Simulation summary

compound; symmetry; observed; functional; calculated band gap [eV]
Tl4CdI6; P4/mnc; optical gap = 2.8 eV (at an unstated temperature); HSE06; 2.91